Computed values

monoclinic Ga$_{5}$O$_{6}$ (P2$_{1}$/m) / a learned potential, on a structure that the potential relaxed and DFT didn't / volume after relaxation with a machine-learning interatomic potential instead of DFT 12.04 A^3/atom / MLFF formation energy E$_{form}$ of the MLFF-optimised structure without DFT re-optimisation -1.949 eV atom⁻¹ / MLIP energy above competing phases (MLIP-relaxed structure, no DFT relaxation) 125 meV/atom
rhombohedral zirconium monotelluride (ZrTe) (R$\bar{3}$m) / a learned potential, on a structure that the potential relaxed and DFT didn't / volume after relaxation with a machine-learning interatomic potential instead of DFT 24.80 A^3/atom / MLFF formation energy E$_{form}$ of the MLFF-optimised structure without DFT re-optimisation -0.878 eV atom⁻¹ / MLIP energy above competing phases (MLIP-relaxed structure, no DFT relaxation) 194 meV/atom; vs expt.: ZrTe (P-6m2): volume 23.63 Å³/atom (diffraction)
Y5Ru3 (Cmcm) / a learned potential, on a structure that the potential relaxed and DFT didn't / volume after relaxation with a machine-learning interatomic potential instead of DFT 23.77 A^3/atom / MLFF formation energy E$_{form}$ of the MLFF-optimised structure without DFT re-optimisation -0.250 eV atom⁻¹ / MLIP energy above competing phases (MLIP-relaxed structure, no DFT relaxation) 66 meV/atom
tetragonal LaAu$_{2}$Be$_{2}$ (I4/mmm) / a learned potential, on a structure that the potential relaxed and DFT didn't / volume after relaxation with a machine-learning interatomic potential instead of DFT 17.44 A^3/atom / MLFF formation energy E$_{form}$ of the MLFF-optimised structure without DFT re-optimisation -0.419 eV atom⁻¹ / MLIP energy above competing phases (MLIP-relaxed structure, no DFT relaxation) 61 meV/atom
orthorhombic Pt$_{3}$Sn$_{2}$ (Pnma) / a learned potential, on a structure that the potential relaxed and DFT didn't / volume after relaxation with a machine-learning interatomic potential instead of DFT 18.08 A^3/atom / MLFF formation energy E$_{form}$ of the MLFF-optimised structure without DFT re-optimisation -0.452 eV atom⁻¹ / MLIP energy above competing phases (MLIP-relaxed structure, no DFT relaxation) 74 meV/atom
Sc3Zr2Ge4Te (Pmmn) / a learned potential, on a structure that the potential relaxed and DFT didn't / volume after relaxation with a machine-learning interatomic potential instead of DFT 19.80 A^3/atom / MLFF formation energy E$_{form}$ of the MLFF-optimised structure without DFT re-optimisation -0.940 eV atom⁻¹ / MLIP energy above competing phases (MLIP-relaxed structure, no DFT relaxation) 36 meV/atom
rhombohedral NaBa$_{7}$Bi$_{3}$Se$_{3}$ (R3) / a learned potential, on a structure that the potential relaxed and DFT didn't / volume after relaxation with a machine-learning interatomic potential instead of DFT 36.99 A^3/atom / MLFF formation energy E$_{form}$ of the MLFF-optimised structure without DFT re-optimisation -1.515 eV atom⁻¹ / MLIP energy above competing phases (MLIP-relaxed structure, no DFT relaxation) 104 meV/atom
K3Au4Te4 (Pbam) / a learned potential, on a structure that the potential relaxed and DFT didn't / volume after relaxation with a machine-learning interatomic potential instead of DFT 29.69 A^3/atom / MLFF formation energy E$_{form}$ of the MLFF-optimised structure without DFT re-optimisation -0.502 eV atom⁻¹ / MLIP energy above competing phases (MLIP-relaxed structure, no DFT relaxation) 52 meV/atom
LuTe3 (P21/m) / a learned potential, on a structure that the potential relaxed and DFT didn't / volume after relaxation with a machine-learning interatomic potential instead of DFT 32.57 A^3/atom / MLFF formation energy E$_{form}$ of the MLFF-optimised structure without DFT re-optimisation -0.863 eV atom⁻¹ / MLIP energy above competing phases (MLIP-relaxed structure, no DFT relaxation) 126 meV/atom
orthorhombic NaCON$_{2}$H$_{4}$Cl (P2$_{1}$2$_{1}$2) / a learned potential, on a structure that the potential relaxed and DFT didn't / volume after relaxation with a machine-learning interatomic potential instead of DFT 11.53 A^3/atom / MLFF formation energy E$_{form}$ of the MLFF-optimised structure without DFT re-optimisation -0.790 eV atom⁻¹ / MLIP energy above competing phases (MLIP-relaxed structure, no DFT relaxation) 66 meV/atom
Zr6Pd7Al16 (Fm-3m) / a learned potential, on a structure that the potential relaxed and DFT didn't / volume after relaxation with a machine-learning interatomic potential instead of DFT 16.53 A^3/atom / MLFF formation energy E$_{form}$ of the MLFF-optimised structure without DFT re-optimisation -0.669 eV atom⁻¹ / MLIP energy above competing phases (MLIP-relaxed structure, no DFT relaxation) 121 meV/atom
orthorhombic Ca$_{5}$La$_{4}$Ge$_{10}$ (Cmmm) / a learned potential, on a structure that the potential relaxed and DFT didn't / volume after relaxation with a machine-learning interatomic potential instead of DFT 25.12 A^3/atom / MLFF formation energy E$_{form}$ of the MLFF-optimised structure without DFT re-optimisation -0.727 eV atom⁻¹ / MLIP energy above competing phases (MLIP-relaxed structure, no DFT relaxation) 52 meV/atom
tetragonal Ru2ZnB2 (I4/mmm) / a learned potential, on a structure that the potential relaxed and DFT didn't / volume after relaxation with a machine-learning interatomic potential instead of DFT 10.73 A^3/atom / MLFF formation energy E$_{form}$ of the MLFF-optimised structure without DFT re-optimisation -0.095 eV atom⁻¹ / MLIP energy above competing phases (MLIP-relaxed structure, no DFT relaxation) 190 meV/atom
monoclinic La$_{8}$Ni$_{7}$TcN$_{24}$ (Pm) / a learned potential, on a structure that the potential relaxed and DFT didn't / volume after relaxation with a machine-learning interatomic potential instead of DFT 16.08 A^3/atom / MLFF formation energy E$_{form}$ of the MLFF-optimised structure without DFT re-optimisation -0.406 eV atom⁻¹ / MLIP energy above competing phases (MLIP-relaxed structure, no DFT relaxation) 219 meV/atom
orthorhombic Na$_{3}$Mo$_{3}$Sb$_{2}$As (Cmcm) / a learned potential, on a structure that the potential relaxed and DFT didn't / volume after relaxation with a machine-learning interatomic potential instead of DFT 21.16 A^3/atom / MLFF formation energy E$_{form}$ of the MLFF-optimised structure without DFT re-optimisation -0.253 eV atom⁻¹ / MLIP energy above competing phases (MLIP-relaxed structure, no DFT relaxation) 79 meV/atom
orthorhombic Zr$_{4}$N$_{5}$ (Cmmm) / a learned potential, on a structure that the potential relaxed and DFT didn't / volume after relaxation with a machine-learning interatomic potential instead of DFT 14.18 A^3/atom / MLFF formation energy E$_{form}$ of the MLFF-optimised structure without DFT re-optimisation -1.622 eV atom⁻¹ / MLIP energy above competing phases (MLIP-relaxed structure, no DFT relaxation) 121 meV/atom
tetragonal CaLa$_{4}$Al$_{2}$N$_{5}$ (I4/mmm) / a learned potential, on a structure that the potential relaxed and DFT didn't / volume after relaxation with a machine-learning interatomic potential instead of DFT 17.84 A^3/atom / MLFF formation energy E$_{form}$ of the MLFF-optimised structure without DFT re-optimisation -1.201 eV atom⁻¹ / MLIP energy above competing phases (MLIP-relaxed structure, no DFT relaxation) 94 meV/atom
Y8CuHf15N16 (Pmm2) / a learned potential, on a structure that the potential relaxed and DFT didn't / volume after relaxation with a machine-learning interatomic potential instead of DFT 15.22 A^3/atom / MLFF formation energy E$_{form}$ of the MLFF-optimised structure without DFT re-optimisation -1.453 eV atom⁻¹ / MLIP energy above competing phases (MLIP-relaxed structure, no DFT relaxation) 141 meV/atom
monoclinic Cu$_{4}$Mg$_{4}$NiO$_{9}$ (C2/m) / a learned potential, on a structure that the potential relaxed and DFT didn't / volume after relaxation with a machine-learning interatomic potential instead of DFT 9.44 A^3/atom / MLFF formation energy E$_{form}$ of the MLFF-optimised structure without DFT re-optimisation -1.839 eV atom⁻¹ / MLIP energy above competing phases (MLIP-relaxed structure, no DFT relaxation) 31 meV/atom
hexagonal Cu$_{13}$Be$_{3}$Ge$_{2}$ (P$\bar{6}$m2) / a learned potential, on a structure that the potential relaxed and DFT didn't / volume after relaxation with a machine-learning interatomic potential instead of DFT 11.43 A^3/atom / MLFF formation energy E$_{form}$ of the MLFF-optimised structure without DFT re-optimisation 0.013 eV atom⁻¹ / MLIP energy above competing phases (MLIP-relaxed structure, no DFT relaxation) 57 meV/atom
monoclinic lanthanum disilicate (La$_{2}$Si$_{2}$O$_{7}$) (C2/m) / a learned potential, on a structure that the potential relaxed and DFT didn't / volume after relaxation with a machine-learning interatomic potential instead of DFT 14.53 A^3/atom / MLFF formation energy E$_{form}$ of the MLFF-optimised structure without DFT re-optimisation -3.554 eV atom⁻¹ / MLIP energy above competing phases (MLIP-relaxed structure, no DFT relaxation) 73 meV/atom; vs expt.: La2Si2O7 (P-1): volume 13.17 Å³/atom (diffraction)
orthorhombic Zr$_{2}$SiPSeS (Pmm2) / a learned potential, on a structure that the potential relaxed and DFT didn't / volume after relaxation with a machine-learning interatomic potential instead of DFT 17.29 A^3/atom / MLFF formation energy E$_{form}$ of the MLFF-optimised structure without DFT re-optimisation -1.341 eV atom⁻¹ / MLIP energy above competing phases (MLIP-relaxed structure, no DFT relaxation) 9 meV/atom
tetragonal OsBeSi (I4mm) / a learned potential, on a structure that the potential relaxed and DFT didn't / volume after relaxation with a machine-learning interatomic potential instead of DFT 11.22 A^3/atom / MLFF formation energy E$_{form}$ of the MLFF-optimised structure without DFT re-optimisation -0.475 eV atom⁻¹ / MLIP energy above competing phases (MLIP-relaxed structure, no DFT relaxation) 6 meV/atom
orthorhombic Ti$_{5}$B$_{2}$C$_{3}$ (Cmmm) / a learned potential, on a structure that the potential relaxed and DFT didn't / volume after relaxation with a machine-learning interatomic potential instead of DFT 10.36 A^3/atom / MLFF formation energy E$_{form}$ of the MLFF-optimised structure without DFT re-optimisation -0.883 eV atom⁻¹ / MLIP energy above competing phases (MLIP-relaxed structure, no DFT relaxation) 37 meV/atom